Q: What does r²SCAN give for Y7Rh2Te2 [Imm2]?
A: The density is 6.04 g/cm^3, the decomposition energy (negative if stable) is -14 meV per atom, the atomisation energy per atom is 4.99 eV/atom and the DOS(E_F) is 0.66 per eV per atom.

Task: estimate the HSE result for Al3BN4 [Cm].
Answer: V/N 9.2 Å^3/atom

Q: What does r²SCAN give for Hf15MgSi16 [Cm]?
A: The net spin moment is 0.00 Bohr magnetons per atom.

Q: What does r2SCANh give for half-Heusler BiAuCa?
A: The net spin moment is 0.00 Bohr magnetons per atom.

Q: What does r2SCAN+rVV10 give for LaI3 [Cmcm]?
A: The V/N is 39.1 Å^3/atom.

Task: estimate the r²SCAN result for AuY11F36 [P1].
Answer: net spin moment 0.00 Bohr magnetons per atom

Task: estimate the r2SCAN+rVV10 result for RuCd7Hg24Se32 [P1].
Answer: V/N 28.6 Å^3/atom

Q: What does RPBE give for the (101) surface of Ti2Ge [I4/mcm] (remark: on (101), with the saddle 0.50 eV below the gas)?
A: The RPBE activation energy for H2O dissociation from the gas phase is 0.00 eV.

Task: estimate the r2SCAN+rVV10 result for MgGa(HPO4)(PO4)·2H2O [P21].
Answer: V/N 9.7 Å^3/atom

Task: estimate the r2SCAN+rVV10 result for Sn2Sc6O [P-3m1] (remark: the magnetic order is undecided).
Answer: net spin moment 0.53 Bohr magnetons per atom

Task: estimate the r2SCAN+rVV10 result for Ta2LaSrO3N3 [P1].
Answer: B_0 181 GPa

Q: What does r²SCAN give for Sn2Ru3Nb2 [R3m]?
A: The modulus of rigidity (G) is 91 GPa and the modulus of elasticity is 238 GPa.

Q: What does a learned potential, Reuss's bound at 300 K, on a structure that the potential relaxed and DFT didn't give for C40 VSi2?
A: The MLIP-predicted bulk modulus (Reuss average) at room temperature is 170.2 GPa.
In experiments on VSi2 (P6422), the bulk modulus is 167.2 GPa (single crystal, Hill average of measured single-crystal elastic constants).

Q: What does the study of doping limits (r2SCAN+rVV10, against HSE06's band edges) give for InGaAsP [R3m]?
A: The depth of the n-type pinning level below the bottom of the conduction band is -0.64 eV and the p-type dopability limit above the valence band edge is -0.75 eV.

Task: estimate the the study of adsorption in HSE06 (starting from r2SCAN+rVV10's structures) result for the (001) facet of ZrSe3 [P21/m] (remark: at this coverage).
Answer: E_ad of H using HSE06 0.87 eV

Task: estimate the HSE result for Ba3Ti3O12B2 [P-62m].
Answer: calculated energy band gap 3.73 eV

Q: What does r2SCAN+rVV10 give for CaZnBi2 [I4/mmm] (remark: with spin-orbit coupling)?
A: The decomposition energy (negative if stable) is 57 meV per atom.

Task: estimate the r²SCAN result for Sr2Rh3Cu [R-3m].
Answer: mean formation energy of a set of vacancies 1.27 eV

Task: estimate the r2SCAN+rVV10 result for the (001) surface of Er5Tl3 [I4/mcm].
Answer: surface energy per unit area 1.43 J/m2

Task: estimate the HSE result for SnSrTeO6 [P312].
Answer: V/N 14.6 Å^3/atom

Task: estimate the GGA-PBEsol result for the (102) facet of W2C [Pbcn].
Answer: vacuum work function 4.91 eV
Measurements on W2C (phase not stated) find a work function of 4.58 eV (Richardson constant 190 A/cm2K2).

Task: estimate the r2SCAN+rVV10 result for ZrTeS [P21/m] (orbitals: S Te Zr).
Answer: calculated ΔE (lowest direct gap − fundamental gap, free-standing 1L) 0.35 eV, ionisation energy of a free-standing layer 5.18 eV, vacuum potential step across an isolated monolayer 0.00 eV, calculated ΔE_g (free-standing 1L − bulk) 0.12 eV and 2D magnetization M_2D of a freestanding layer 0 μB per nm²

Task: estimate the vdW-DF-cx result for NbSe2 [P63/mmc].
Answer: V/N 20.9 Å^3/atom
Experiment gives it a volume of 21.44 Å³/atom (diffraction).

Q: What does r²SCAN give for FeCo6 [C2/m]?
A: The net spin moment is 2.05 Bohr magnetons per atom.